Calculated properties

Task: estimate the hybrid DFT (HSE06) result for trigonal TiMo3CN3 [P3m1, #156].
Answer: theoretical E_g 0.0 eV

Q: What does DFT-PBEsol give for monoclinic Be2Zn2S3Se [Pm, #6]?
A: The directionally averaged hole effective mass (harmonic mean) is 0.483 m₀, the Hill-averaged shear modulus G_H is 42.89 GPa, the Hill-averaged Young's modulus is 109.5 GPa, the ν_H is 0.276 and the aggregate compressional wave velocity V_P is 5.969 km/s.

Task: estimate the hybrid DFT (HSE06) result for trigonal Pd2Tl3 intermetallic [P-3m1, #164] (under biaxial strain of -2.4% in the (10-10) plane).
Answer: volume 22 A^3/atom

Q: What does hybrid DFT (HSE06) give for monoclinic lanthanum nickel boride LaNi2B2 [C2/c, #15] (remark: doubtful: it includes the strain energy of another functional's geometry)?
A: The formation energy per atom is -0.4 eV per atom.

Q: What does PET-OMAD-S (machine-learned potential) give for cubic lanthanum aluminum oxide La3AlO [Pm-3m, #221] (remark: without LO-TO splitting)?
A: The highest-frequency Γ mode without LO–TO splitting is 304 cm^-1.

Task: estimate the DFT (LDA) result for rhombohedral CoNiGeSi3 [R3m, #160] (+1.6% [0001] uniaxial strain).
Answer: average DOS within approximately ±0.2 eV of the Fermi level 0.192 states/eV per atom

Q: What does HISS give for orthorhombic CdZnHg2STe3 [Amm2, #38]?
A: The average electron effective mass is 0.09 m₀.

Q: What does DFT (r2SCAN) give for hexagonal V4GaGeC2 [P-6m2, #187]?
A: The volume is 12 A^3/atom.

Q: What does DFT (r2SCAN) give for cubic iron niobium fluoride FeNbF6 [Fm-3m, #225] (under biaxial strain of -0.5% in the (001) plane)?
A: The spin polarization near the Fermi level is -100 %.

Task: estimate the rVV10 result for rhombohedral zirconium titanium telluride ZrTi3Te8 [R-3m, #166] (-1% [1-100] uniaxial strain).
Answer: average DOS within approximately ±0.4 eV of the Fermi level 0.516 states/eV per atom, E_strain 0.413 meV atom⁻¹ and σ (uniaxial, tension positive) -0.590 GPa

Task: estimate the MACE-MPA-0 (machine-learned potential) result for hexagonal Ti4GaN2S [P-6m2, #187].
Answer: formation energy per atom -1.4 eV per atom

Q: What does MACE-MPA-0 (machine-learned potential) give for D022 VPd3 (under biaxial strain of +1% in the (001) plane)?
A: The wavenumber of the lowest-lying optical phonon at the Brillouin zone centre (negative if imaginary) is 108.0 cm^-1.

Q: What does PET-OMat-S (machine-learned potential) give for trigonal magnesium tin telluride Mg2SnTe3 [P-3m1, #164]?
A: The formation energy per atom is -0.6 eV per atom.

Q: What does PET-OMAD-S (machine-learned potential) give for hexagonal Zr3In intermetallic [P63/mmc, #194]?
A: The wavenumber of the lowest-lying optical phonon at the Brillouin zone centre (negative if imaginary) is 85.57 cm^-1.

Task: estimate the vdW-DF result for NiAl2 [Fm-3m].
Answer: average DOS within approximately ±0.2 eV of the Fermi level 0.456 states/eV per atom and average band velocity magnitude at E_F 8.691 10⁵ m/s

Task: estimate the DFT-PBEsol result for tetragonal magnesium tantalum nitride MgTaN2 [I41/amd, #141] (remark: without LO-TO splitting).
Answer: highest-frequency Γ mode without LO–TO splitting 590 cm^-1

Task: estimate the optB86b-vdW result for Ba2Y2O5 [C2/m] (-4.5% uniaxial strain along [100]).
Answer: theoretical E_g 2.7 eV

Q: What does DFT-PBEsol give for TaMoVCrC2 [P4mm]?
A: The volume is 11 A^3/atom.

Experimentally, unstrained SrO (Fm-3m) has a volume of 17.19 Å³/atom (298 K, diffraction).
Task: estimate the r²SCAN+D4 result for rock-salt strontium oxide (-0.8% [111] uniaxial strain).
Answer: volume 17 A^3/atom

Q: What does DFT-PBEsol give for LaCrSi2 [Cmcm] (remark: not the ground state)?
A: The magnetic moment is 0.3 μB per atom.

Q: What does PET-MAD-S 1.6 (machine-learned potential) give for Pb3SnSTe3 [R3m]?
A: The Hill-averaged shear modulus G_H is 22.79 GPa, the Hill-averaged Young's modulus is 57.89 GPa, the elastic stiffness coefficient c11 is 70.63 GPa, the elastic stiffness coefficient c12 is 22.76 GPa, the elastic stiffness coefficient c13 is 32.43 GPa and the elastic stiffness coefficient c33 is 61.07 GPa.

Task: estimate the DFT (r2SCAN) result for orthorhombic Sc2Zn4AlGa3 intermetallic [C222, #21].
Answer: average DOS within approximately ±0.2 eV of the Fermi level 0.231 states/eV per atom

Task: estimate the HISS result for Ta4Mo5 [P-3m1].
Answer: average DOS within approximately ±0.2 eV of the Fermi level 0.528 states/eV per atom

Q: What does r²SCAN+D3(BJ) give for monoclinic C2HgN2Te2 [P21/c, #14] (remark: doubtful: it relaxed to a cell whose proportions differ from the given one's by over 8%)?
A: The wavenumber of the lowest-lying optical phonon at the Brillouin zone centre (negative if imaginary) is 20.74 cm^-1.